{"formula": "ZrBr₄", "sg": "P2/c", "xc": "HSE06@PBE", "computed band gap [eV]": 4.13}
{"formula": "chalcopyrite AgAlS2", "sg": "I-42d", "lab value": "volume = 20.80 Å³/atom (diffraction)", "xc": "PET-OMAD-S (machine-learned potential)", "volume [Å³ per atom]": 20.7}
{"formula": "ordered Ta₀.₅Nb₀.₅As₀.₅P₀.₅", "sg": "Imm2", "case": "superlattice with a 1 + 1 repeat", "xc": "DFT-PBEsol", "mean distance from Ta to its 6 nearest neighbours [Å]": 2.564}
{"formula": "Cr₂Se₂Te", "case": "isolated sheet", "xc": "DFT (LDA)", "net magnetic moment [μB per atom]": 1.20}
{"formula": "CdSiN₂", "sg": "P3m1", "xc": "PET-MAD-S 1.6 (machine-learned potential)", "formation energy [eV per atom]": -0.25}
{"formula": "InS", "case": "isolated sheet, 180°-twisted bilayer with S in the hollow position", "xc": "PBE0@PBE", "ionization potential [eV]": 6.86}
{"formula": "PrSbTe", "sg": "P4/nmm", "xc": "HSE03", "largest spin moment on one atom [μB]": 1.905}
{"formula": "PtSe₂", "case": "isolated sheet", "xc": "LDA (VWN)", "computed band gap [eV]": 1.28}
{"formula": "SnAgPd₂", "sg": "Fm3̄m", "xc": "DFT-PBEsol", "computed band gap [eV]": 0.00}
{"formula": "LiCuF2", "sg": "P63/mmc", "xc": "DFT-PBEsol", "formation energy [eV per atom]": -1.87}
{"formula": "ordered SrPd₂AsSb₀.₅P₀.₅", "sg": "P4mm", "case": "superlattice with a 1 + 1 repeat", "xc": "MACE-MPA-0 (machine-learned potential)", "shear modulus (Hill average) [GPa]": 25.89, "Young's modulus (Hill average) [GPa]": 69.44, "Poisson's ratio (Hill average)": 0.341, "longitudinal speed of sound in a polycrystal [km/s]": 3.848, "transverse speed of sound in a polycrystal [km/s]": 1.889, "elastic Debye temperature [K]": 230.1}
{"formula": "CuPt-ordered Ga₀.₅Al₀.₅As", "xc": "DFT-PBE", "volume [Å³ per atom]": 23.8}
{"formula": "Ga₃Al₃As₂Sb₄", "sg": "Pc", "case": "superlattice with a 2 + 2 repeat", "xc": "PBE+D3", "formation energy [eV per atom]": -0.22}
{"formula": "Sn₂Pd₂AuCuAg₂", "sg": "Pm", "case": "superlattice with a 1 + 1 repeat", "xc": "DFT-PBE", "density of states within about 0.4 eV of the Fermi level [states/eV per atom]": 0.350}
{"formula": "PbSnCSi", "sg": "Pmm2", "case": "superlattice with a 1 + 1 repeat", "xc": "PET-OMAD-S (machine-learned potential)", "bulk modulus [GPa]": 70}
{"formula": "ordered Ti₂PI₀.₅Br₀.₅", "sg": "P6̄m2", "case": "superlattice with a 1 + 1 repeat", "xc": "PET-OMat-S (machine-learned potential)", "shear modulus (Hill average) [GPa]": 57.40, "Young's modulus (Hill average) [GPa]": 140.7, "elastic constant C11 [GPa]": 153.3, "elastic constant C12 [GPa]": 52.78, "elastic constant C13 [GPa]": 48.49, "elastic constant C33 [GPa]": 161.7}